Computed values

When Mg2Ir3Ge (P-3m1) is calculated with anisotropic Eliashberg theory in PBEsol, the anisotropic Eliashberg T_c is 0.0 K.
When Rb2Pd2PbSn (Pm) is calculated with GGA-PBEsol, the atomic volume is 31.5 Å³/atom.
We ran r²SCAN on Na3Sc(BO3)2 (P21/c) and found that its static ε_r is 10.5.
When LiSbTeO6 (P312) is calculated with r²SCAN, the atomic volume is 12.2 Å³/atom.
We ran r²SCAN+rVV10 on WTeO5 (Cc) and found that its E_form is -1.76 eV/atom.
When PoO(OH)F (P2_12_12_1) is calculated with r²SCAN+rVV10, the E_form is -1.45 eV/atom.
When Ba2Ti2SiO8 (Pc) is calculated with r²SCAN, the atomic volume is 15.7 Å³/atom.
When CaRu3B2 (P6/mmm) is calculated with GGA-PBEsol, the D_calc is 7.83 g/cm3 and the Fermi-level density of states is 1.00 per eV per atom.
When LiLuCo2B8 (Amm2) is calculated with r²SCAN, the E_form is -0.40 eV/atom.
We ran GGA-PBEsol on PdAlO2 (R-3m) and found that its resistivity ρ at 300 K is 3.7 μΩ cm.
We ran r²SCAN+rVV10 on CdIn4I2Br4 (P4/mnc) and found that its D_calc is 5.35 g/cm3, its energy above the lowest-energy combination of other phases is 23 meV/atom and its cohesive energy is 2.61 eV/atom.
Measurements on Zr2N2S (P-3m1) find a volume of 14.43 Å³/atom (diffraction). We ran r²SCAN on alpha-Zr2N2S and found that its atomic volume is 14.6 Å³/atom.
When Pd2GaAl2 (P-3m1) (wavelength: 633, thickness: 10) is calculated with GGA-PBE, the minimum ħω_p over polarizations is 4.66 eV, the reflectance (633 nm) is 58 %, the plasmonic figure of merit −ε′/ε″ at 633 nm is 0.21, the color coordinate L* is 78, the color coordinate a* is 1 and the CIELAB yellow-blue coordinate b* is 7.
We ran GGA-PBEsol on Lu2YS4 (C2/m) and found that its total magnetic moment per atom is 0.00 μB per atom.
We ran r²SCAN+rVV10 on Rb2Mo2O7 (Ama2) and found that its total magnetic moment per atom is 0.00 μB per atom.
Experiment gives PbO2 (P42/mnm) a density of 9.375 g/cm³ (plattnerite, given as specific gravity). When beta-lead(IV) oxide is calculated with rev-vdW-DF2, the D_calc is 9.09 g/cm3, the energy above the lowest-energy combination of other phases is -12 meV/atom and the Fermi-level density of states is 0.09 per eV per atom.
When CaMgSn2O6 (R-3) is calculated with r²SCAN, the atomic volume is 12.3 Å³/atom.
When Cs2KSb (F-43m) (carriers: electrons) is calculated with full matrix elements in PBEsol, on HSE06's bands, the electron mobility μ_e (full matrix elements) is 180 cm²/(V s).
When sodium trioxovanadate(V) (R-3) is calculated with r²SCAN (remark: without LO-TO splitting), the highest phonon wavenumber at q = 0 (without LO–TO splitting) is 850 1/cm.
When TlAu(SeO4)2 (C2/m) is calculated with r²SCAN+rVV10, the total magnetic moment per atom is 0.00 μB per atom.
We ran the Wannier-Mott model (on r²SCAN's masses and permittivity) on RbBaInAs2 (Ima2) and found that its Wannier-Mott exciton radius is 26.5 Å and its exciton binding energy in the hydrogenic Wannier model is 0.037 eV.
When RbSeO2F (P2_12_12_1) is calculated with r²SCAN, the total magnetic moment per atom is 0.00 μB per atom.
When Zr2ZnN (Cmcm) is calculated with r²SCAN, the total magnetic moment per atom is 0.00 μB per atom.
We ran a learned potential, quasi-harmonic to first order, on a structure that the potential relaxed and DFT didn't on Li5Pd6P6 (Im-3m) and found that its mean linear thermal expansivity at 300 K calculated with a machine-learned force field (MLFF) is 15.9 10⁻⁶/K, its average linear CTE (300–1000 K, MLIP) is 17.2 10⁻⁶/K, its thermodynamic Grüneisen parameter at 300 K computed with a machine-learned interatomic potential is 1.34, its (∂P/∂T)_V at 300 K from a machine-learned interatomic potential is 3.34 MPa/K, its a-axis CTE at 300 K (MLIP) is 15.9 10⁻⁶/K and its MLIP-predicted axial thermal expansion coefficient α_b at 300 K is 15.9 10⁻⁶/K.
We ran r²SCAN on CaAu2 (Imma) and found that its total magnetic moment per atom is 0.00 μB per atom.
We ran r²SCAN, static, by perturbation theory on Cs2LiVO4 (Cmc2_1) and found that its static Kurtz–Perry coefficient d_KP is 1.96 pm/V and its zero-frequency NLO coefficient d for co-polarized fields, maximized over direction is 3.05 pm/V.
We ran r²SCANh on CrOBr (Pmmn) and found that its r2SCANh band gap is 2.43 eV and its E_g,dir − E_g (r2SCANh) is 0.28 eV.
When SiBrCl (P2_1/m) is calculated with r²SCAN+D4, the atomic volume is 30.4 Å³/atom.
We ran r²SCAN on KSr3BiO6 (R-3c) and found that its total magnetic moment per atom is 0.00 μB per atom.
We ran r²SCAN+rVV10 on LiC2H (P2_1/m) and found that its atomic volume is 12.6 Å³/atom.
When calcium hafnate (R3c) is calculated with r²SCAN with spin-orbit coupling, the valley splitting Δ_v of the valence band edge at the r²SCAN level is 0.000 meV.
We ran r²SCAN+rVV10 on Y2MgCBr4 (P-3m1) (temperature: 300) and found that its lattice thermal conductivity along the most conductive direction at 300 K (BTE, r2SCAN) is 7.85 W/(m K), its κ_L (avg., isotopically pure, 300 K, r2SCAN-BTE) is 5.49 W/(m K), its four-phonon (4ph) share of scattering among the phonons responsible for heat transport at 300 K from the Peierls–Boltzmann equation in r2SCAN is 7 % and its phonon MFP at 50% of cumulative κ_L at 300 K from the Boltzmann transport equation with r2SCAN is 23.5 nm.